NaCl-type calcium telluride
functional: B3LYP
theoretical band gap: 2.71 eV
expt.: optical gap 4.1 eV

ZnTiTeO<sub>6</sub> (P312, no. 149)
functional: DFT (r2SCAN)
theoretical band gap: 2.65 eV

SrScInO<sub>4</sub> (Cmc2<sub>1</sub>, no. 36)
functional: r²SCAN+D3(BJ)-ATM
theoretical band gap: 3.86 eV

BeZn<sub>3</sub>S<sub>2</sub>Se<sub>2</sub> (Amm2, no. 38)
functional: evGW0@PBEsol
theoretical band gap: 3.34 eV

ordered Ba<sub>0.5</sub>Ca<sub>0.5</sub>Se (R-3m, no. 166)
functional: r²SCAN-L
theoretical band gap: 2.14 eV

TaNiAl (Imma, no. 74)
functional: HSEsol
theoretical band gap: 0.00 eV

Si<sub>5</sub>C (I-4m2, no. 119), (001) in-plane biaxial strain of +2.25%
functional: GFN1-xTB (tight binding)
theoretical band gap: 0.00 eV

Pb2MgSSe2 (Imm2)
functional: HISS
theoretical band gap: 1.15 eV

hexagonal gadolinia (P-3m1, no. 164), (10-10) in-plane biaxial strain of -3.6%
functional: TASK
theoretical band gap: 4.95 eV
expt.: unstrained Gd2O3 (Ia-3): band gap 5.3 eV (approximate)

ScBr<sub>2</sub>I (C2/m, no. 12)
functional: HISS
theoretical band gap: 0.92 eV

Zn2SeTe (P3m1)
functional: RS-DDH
theoretical band gap: 1.46 eV
expt.: ZnSe0.5Te0.5 (alloy, F-43m): band gap 2.12 eV

SrTi2N3 (Immm)
functional: hybrid DFT (HSE06)
theoretical band gap: 0.00 eV

HAlS<sub>2</sub> (R3m, no. 160)
functional: hybrid DFT (HSE06)
theoretical band gap: 3.95 eV

ordered Ba<sub>0.25</sub>Sr<sub>0.75</sub>O (Pm-3m, no. 221), at 8 gigapascals
functional: hybrid DFT (HSE06)
theoretical band gap: 3.62 eV

gallium monochloride (GaCl) (Cmcm, no. 63), +1.6% uniaxial deformation along [001], cell otherwise fixed
functional: HSE06+D3(BJ)
remark: doubtful: it relaxed to a cell whose proportions differ from the given one's by over 8%
theoretical band gap: 1.22 eV

K<sub>2</sub>TaNbO<sub>6</sub> (Imm2, no. 44)
functional: hybrid DFT (HSE06)
theoretical band gap: 3.42 eV
expt.: KTa0.5Nb0.5O3 (alloy): band gap 3.6 eV